DFT results

With DFT-HSE06, we obtain for monoclinic Ge3Si2 (C2/c) a theoretical widest DOS gap near the Fermi level EF of 0.987 eV and a theoretical ε(lowest unoccupied) − ε(highest occupied) of 0.987 eV. In experiments on Si0.4Ge0.6 (alloy, amorphous), the optical gap is 1.53 eV (film, hydrogenated (about 10 at.% H), E04 gap (absorption 10^4 cm-1), photothermal deflection spectroscopy).

With DFT-HSE06, we obtain for the Ga_Nb defect in tetragonal LaNbO4 (I4_1/a) (1 of 8 replaced) (remark: doubtful: the run may have ended in a false, metastable or unconverged electronic or spin state) a theoretical widest DOS gap near the Fermi level EF of 4.336 eV and a theoretical ε(lowest unoccupied) − ε(highest occupied) of 0.000 eV. In the lab, LaNbO4 (C2/c) shows an optical gap of 4.35 eV (from a fit that allows for excitons, at an unstated temperature, by diffuse reflectance, on a powder).

Calculations on the Cd_Ga defect (6-fold site) in orthorhombic Ga2GeO5 (Pnnm) (1 of 8 replaced) with DFT (LDA) (remark: doubtful) yield a theoretical widest DOS gap near the Fermi level EF of 2.031 eV.

With SOGGA, we obtain for a neutral Au-on-Br antisite (site 2 of 2) in Cs4AuBr3 (Cmmm) (32-atom cell) a theoretical widest DOS gap near the Fermi level EF of 3.241 eV and a theoretical ε(lowest unoccupied) − ε(highest occupied) of 3.241 eV.

Calculations on CaAl2O4 (P21/m) with DFT-r2SCAN yield a theoretical widest DOS gap near the Fermi level EF of 5.665 eV and a theoretical ε(lowest unoccupied) − ε(highest occupied) of 5.665 eV.

Calculations on the V_S⁰ defect (site 3 of 7) in rhombohedral Mg2S7Zn5 (R3m) (42-atom supercell) with DFT-HSE06 yield a theoretical widest DOS gap near the Fermi level EF of 2.589 eV and a theoretical ε(lowest unoccupied) − ε(highest occupied) of 2.589 eV.

Calculations on trigonal Cl6KLiMn (P312) with DSH (remark: doubtful) yield a theoretical widest DOS gap near the Fermi level EF of 3.606 eV.

With HISS, we obtain for Sr2Cd11C13N26 (P-1) (close pair) a theoretical widest DOS gap near the Fermi level EF of 4.314 eV and a theoretical ε(lowest unoccupied) − ε(highest occupied) of 4.314 eV.

With DFT-HSE06, we obtain for the Y_Sc⁰ defect in orthorhombic O6ScY3 (Cmc2_1) (40-atom supercell) a theoretical widest DOS gap near the Fermi level EF of 5.482 eV and a theoretical ε(lowest unoccupied) − ε(highest occupied) of 5.482 eV.

With DD-r2SCANH, we obtain for the V_O⁰ defect (site 6 of 8) in monoclinic Ag2Mo3O16Te3 (C2) (24-atom supercell) (remark: doubtful) a theoretical widest DOS gap near the Fermi level EF of 2.775 eV. Experiment gives undoped Ag2Mo3O16Te3 (C2) a band gap of 2.85 eV.

With TPSS, we obtain for Br substituting for S in Cd2HgS2Se (I-4m2) (1 in 10) a theoretical widest DOS gap near the Fermi level EF of 0.512 eV and a theoretical ε(lowest unoccupied) − ε(highest occupied) of 0.000 eV.

Calculations on a neutral O vacancy (site 3 of 3) in BaSn2O3 (Pca21) (24-atom cell) with sX-LDA yield a theoretical widest DOS gap near the Fermi level EF of 0.914 eV and a theoretical ε(lowest unoccupied) − ε(highest occupied) of 0.914 eV.

Calculations on NaIBr3 (P-1) with TASK yield a theoretical widest DOS gap near the Fermi level EF of 2.282 eV and a theoretical ε(lowest unoccupied) − ε(highest occupied) of 2.282 eV.

Calculations on Cs2TiF4Cl2 (C2/m) with DFT-HSE06 yield a theoretical widest DOS gap near the Fermi level EF of 4.975 eV and a theoretical ε(lowest unoccupied) − ε(highest occupied) of 4.975 eV.

With DFT-HSE06, we obtain for tetragonal CdHg3Te4 (P-4m2) a theoretical widest DOS gap near the Fermi level EF of 0.254 eV and a theoretical ε(lowest unoccupied) − ε(highest occupied) of 0.254 eV.

Calculations on wurtzite-derived Mg2N3P with HISS yield a theoretical widest DOS gap near the Fermi level EF of 6.075 eV and a theoretical ε(lowest unoccupied) − ε(highest occupied) of 6.075 eV. In the lab, it shows a band gap of 5.0 eV (powder, diffuse reflectance).

With PBE0, we obtain for the C_O defect (next to 3 Al) in CaTi2O4-type Al2MgO4 (1 of 24 replaced) a theoretical widest DOS gap near the Fermi level EF of 3.193 eV, a theoretical ε(lowest unoccupied) − ε(highest occupied) of 3.193 eV, a total spin moment ms of the cell of 2 μ_B and a largest single-site spin moment (m_max) of 0.768 μ_B.

With DFT-HSE06, we obtain for the Si_Ge⁰ defect (site 3 of 3) in orthorhombic Ge3Si (Pmc2_1) (32-atom supercell) a theoretical widest DOS gap near the Fermi level EF of 0.754 eV and a theoretical ε(lowest unoccupied) − ε(highest occupied) of 0.754 eV.

Calculations on S substituting for I (next to 3 Cs, 1 In and 2 Rb) in Cs2RbInI4 (P2/m) (1 in 16) with DFT-PBEsol yield a theoretical widest DOS gap near the Fermi level EF of 1.655 eV and a theoretical ε(lowest unoccupied) − ε(highest occupied) of 0.359 eV.

Calculations on the V_Te⁰ defect (site 2 of 2) in trigonal MoS2SeTeW (P3m1) (36-atom supercell) with CAM-B3LYP yield a theoretical widest DOS gap near the Fermi level EF of 2.470 eV and a theoretical ε(lowest unoccupied) − ε(highest occupied) of 2.470 eV.

Calculations on Pt3SnSeS7 (P1) with HSE06+D3(BJ) yield a theoretical widest DOS gap near the Fermi level EF of 1.378 eV and a theoretical ε(lowest unoccupied) − ε(highest occupied) of 1.378 eV.

With DD-PBE0, we obtain for the S_i⁰ defect in tetragonal MgS3Zn2 (I-4m2) (30-atom supercell) a theoretical widest DOS gap near the Fermi level EF of 3.984 eV and a theoretical ε(lowest unoccupied) − ε(highest occupied) of 3.984 eV.

Calculations on the I_S defect (site 2 of 2) in monoclinic CdK2S4Sn (C2) (6.25% I doping) with r2SCAN0 (remark: doubtful) yield a theoretical widest DOS gap near the Fermi level EF of 2.039 eV. Measurements on undoped CdK2S4Sn (monoclinic) find a band gap of 2.2 eV.

Calculations on rhombohedral Cd4STe4Zn (R3m) with DD-r2SCANH yield a theoretical widest DOS gap near the Fermi level EF of 1.451 eV and a theoretical ε(lowest unoccupied) − ε(highest occupied) of 1.451 eV.